## ordered Hf0.5Zr0.5O2 in P4/mmm
DFT (PBE) results
a: 3.605 Å
c: 5.099 Å
density: 8.361 g/cm^3
average distance from each atom to its closest neighbor: 2.207 Å
closest interatomic contact involving zirconium: 2.209 Å

## elemental manganese (Mn) in Fm-3m, at a pressure of 2 GPa
DFT (PBE) results
remark: doubtful
a: 3.500 Å
density: 8.509 g/cm^3
average distance from each atom to its closest neighbor: 2.475 Å
minimum first-shell distance around Mn: 2.475 Å
maximum first-shell Mn–neighbour separation r_max: 2.475 Å
change in cell volume: -0.685 %
experiment: Mn (α, I-43m) at ambient pressure: density = 7.43 g/cm³ (298 K)

## A15 V3Ga in Pm-3n, at 8 GPa
DFT (PBEsol) results
a: 4.660 Å
density: 7.302 g/cm^3
average distance from each atom to its closest neighbor: 2.399 Å
minimum first-shell distance around Ga: 2.605 Å
maximum first-shell Ga–neighbour separation r_max: 2.605 Å
change in cell volume: -3.891 %
experiment: V3Ga (A15, Pm-3n) at ambient pressure: a = 4.816 Å; V3Ga (A15 (Cr3Si type), Pm-3n) at ambient pressure: density = 6.6 g/cm³

## Co3TmAs3 in Pnma
DFT (PBE) results
a: 11.52 Å
lattice parameter b: 3.900 Å
c: 10.15 Å

## InSbSeTe2 in Imm2
DFT (PBEsol) results
a: 4.261 Å
lattice parameter b: 6.055 Å
c: 22.04 Å
density: 6.668 g/cm^3
average distance from each atom to its closest neighbor: 2.963 Å
minimum first-shell distance around In: 2.954 Å

## Ga2InSb3 in P3m1
DFT (PBE) results
a: 4.489 Å
c: 11.02 Å
density: 5.348 g/cm^3
average distance from each atom to its closest neighbor: 2.715 Å

## SnCdSi2O7 in C2, (001) in-plane biaxial strain of -1.5%
DFT (PBE) results
a: 6.753 Å
lattice parameter b: 8.510 Å
c: 4.779 Å
density: 4.937 g/cm^3
average distance from each atom to its closest neighbor: 1.729 Å
minimum first-shell distance around Sn: 2.057 Å

## Y2HfTiO7 in Cm
DFT (PBE) results
a: 26.04 Å
lattice parameter b: 3.734 Å
c: 5.876 Å
density: 6.019 g/cm^3
average distance from each atom to its closest neighbor: 1.995 Å
conventional-cell β: 94.37 °

## PbHgTi4C2 in P-6m2, (11-20) in-plane biaxial strain of +0.5%
DFT (PBEsol) results
a: 3.146 Å
c: 13.95 Å
density: 8.692 g/cm^3
average distance from each atom to its closest neighbor: 2.338 Å
minimum first-shell distance around Pb: 3.018 Å
maximum first-shell Pb–neighbour separation r_max: 3.146 Å

## MoO3 in Pnna
DFT (PBEsol) results
a: 5.558 Å
lattice parameter b: 7.232 Å
c: 5.454 Å
density: 4.361 g/cm^3
average distance from each atom to its closest neighbor: 1.776 Å
experiment: MoO3 (Pnma): density = 4.7 g/cm³ (given as relative density)

## AlAuMn2 in Pmmm, (001) in-plane biaxial strain of -0.75%
DFT (PBEsol) results
a: 2.781 Å
lattice parameter b: 3.676 Å
c: 5.453 Å
density: 9.946 g/cm^3
average distance from each atom to its closest neighbor: 2.634 Å
minimum first-shell distance around Au: 2.713 Å

## CdZnO2 in P3m1
DFT (PBE) results
a: 3.433 Å
c: 5.682 Å
density: 6.009 g/cm^3
average distance from each atom to its closest neighbor: 2.044 Å

## TaSnS2Se2 in P3m1
PBE+D3(BJ) results
a: 3.575 Å
c: 11.86 Å
density: 6.599 g/cm^3
average distance from each atom to its closest neighbor: 2.569 Å
minimum first-shell distance around Sn: 2.560 Å
maximum first-shell Sn–neighbour separation r_max: 2.661 Å

## NbZrC2 in R-3m
DFT (PBE) results
a: 3.235 Å
c: 15.92 Å
density: 7.186 g/cm^3
average distance from each atom to its closest neighbor: 2.274 Å
minimum first-shell distance around C: 2.256 Å
maximum first-shell C–neighbour separation r_max: 2.327 Å

## ordered VSe0.5S0.5 in Pmmn, (010) in-plane biaxial strain of -0.8%
DFT (PBEsol) results
a: 3.183 Å
lattice parameter b: 6.167 Å
c: 5.678 Å
density: 6.344 g/cm^3
average distance from each atom to its closest neighbor: 2.346 Å
minimum first-shell distance around S: 2.285 Å

## Sc2Mn3O8 in Cmce
PBE+U results
a: 6.263 Å
lattice parameter b: 11.79 Å
c: 8.170 Å

## AlV2 in P4_2/mnm, (001) in-plane biaxial strain of -3.6%
DFT (PBE) results
a: 9.054 Å
c: 4.898 Å
density: 5.329 g/cm^3
average distance from each atom to its closest neighbor: 2.462 Å
minimum first-shell distance around Al: 2.495 Å
maximum first-shell Al–neighbour separation r_max: 2.883 Å

## GaAlIn4As2Sb4 in Cm, (010) in-plane biaxial strain of +0.5%
DFT (PBEsol) results
a: 7.671 Å
lattice parameter b: 13.24 Å
c: 7.673 Å
density: 5.401 g/cm^3
average distance from each atom to its closest neighbor: 2.618 Å
minimum first-shell distance around Al: 2.551 Å

## ordered SnHf0.5Ti0.5O3 in Amm2, -1.2% axial strain in the [001] direction
DFT (PBEsol) results
a: 7.844 Å
lattice parameter b: 5.749 Å
c: 5.856 Å
density: 7.039 g/cm^3
average distance from each atom to its closest neighbor: 1.969 Å
minimum first-shell distance around O: 1.829 Å

## PdSr2O3 in Immm, (001) in-plane biaxial strain of +1.2%
DFT (PBE) results
a: 3.629 Å
lattice parameter b: 4.081 Å
c: 12.82 Å
density: 5.768 g/cm^3
average distance from each atom to its closest neighbor: 2.189 Å
minimum first-shell distance around Sr: 2.466 Å
experiment: PdSr2O3 (Immm): a = 3.534, b = 3.982, c = 12.841 Å (single crystal, 296 K, single-crystal X-ray diffraction, on the paper's own axes); unstrained PdSr2O3 (Immm): density = 6.06 g/cm³ (X-ray density, X-ray powder diffraction)

## w-indium mononitride, at a pressure of 3 GPa
DFT (PBEsol) results
a: 3.513 Å
c: 5.672 Å
density: 7.058 g/cm^3
average distance from each atom to its closest neighbor: 2.141 Å
minimum first-shell distance around N: 2.141 Å
maximum first-shell N–neighbour separation r_max: 2.150 Å
experiment: InN (P63mc) at ambient pressure: a = 3.533, c = 5.693 Å (300 K); InN (wurtzite, P63mc) at ambient pressure: density = 6810 kg/m³ (300 K)

## BaHfTi2O7 in Imma
r2SCAN meta-GGA results
a: 6.894 Å
lattice parameter b: 7.394 Å
c: 10.63 Å
density: 6.416 g/cm^3
average distance from each atom to its closest neighbor: 2.017 Å

## Pb3Zr2TiO9 in Amm2
r2SCAN meta-GGA results
a: 4.058 Å
lattice parameter b: 17.42 Å
c: 5.922 Å
density: 7.901 g/cm^3
average distance from each atom to its closest neighbor: 2.061 Å
minimum first-shell distance around Pb: 2.369 Å

## SnSi3 in P3m1
DFT (PBEsol) results
a: 4.015 Å
c: 6.671 Å
density: 3.618 g/cm^3
average distance from each atom to its closest neighbor: 2.418 Å
minimum first-shell distance around Sn: 2.524 Å
maximum first-shell Sn–neighbour separation r_max: 2.596 Å

## Ir2EuB2 in Fddd
PBE+U results
a: 6.093 Å
lattice parameter b: 9.416 Å
c: 10.73 Å
experiment: a = 6.014, b = 9.343, c = 10.672 Å (diffraction, on the paper's own axes)

## SnRuBa2O6 in P4/mmm, (001) in-plane biaxial strain of -0.5%
DFT (PBEsol) results
a: 3.992 Å
c: 8.261 Å
density: 7.449 g/cm^3
average distance from each atom to its closest neighbor: 2.168 Å
minimum first-shell distance around Sn: 1.996 Å
maximum first-shell Sn–neighbour separation r_max: 2.103 Å

## ordered K0.5Li0.5TaO3 in R32
DFT (PBEsol) results
a: 5.491 Å
c: 13.75 Å
density: 6.994 g/cm^3
average distance from each atom to its closest neighbor: 2.072 Å

## In2W2PC in Amm2
PBE+D3(BJ) results
a: 3.027 Å
lattice parameter b: 3.003 Å
c: 21.97 Å
density: 10.65 g/cm^3
average distance from each atom to its closest neighbor: 2.427 Å

## InGaSSe in P-6m2, -1.5% biaxial strain in the (0001) plane
PBE+D3(BJ) results
a: 3.751 Å
c: 16.27 Å
density: 4.951 g/cm^3
average distance from each atom to its closest neighbor: 2.495 Å
minimum first-shell distance around In: 2.601 Å
maximum first-shell In–neighbour separation r_max: 2.775 Å

## ordered W0.5Mo0.5O3 in P2_1/m, -3% axial strain in the [001] direction
rev-vdW-DF2 results
a: 3.847 Å
lattice parameter b: 3.749 Å
c: 13.78 Å
density: 6.281 g/cm^3
average distance from each atom to its closest neighbor: 1.788 Å
minimum first-shell distance around Mo: 1.684 Å

## ScCo4Al8 in I4/mmm, -1.6% biaxial strain in the (110) plane
DFT (PBEsol) results
a: 8.341 Å
c: 4.948 Å
density: 4.793 g/cm^3
average distance from each atom to its closest neighbor: 2.483 Å
minimum first-shell distance around Sc: 2.795 Å
maximum first-shell Sc–neighbour separation r_max: 3.232 Å

## Ga5Co2CrLa2 in Ibam
DFT (PBE) results
a: 10.21 Å
lattice parameter b: 12.78 Å
c: 5.719 Å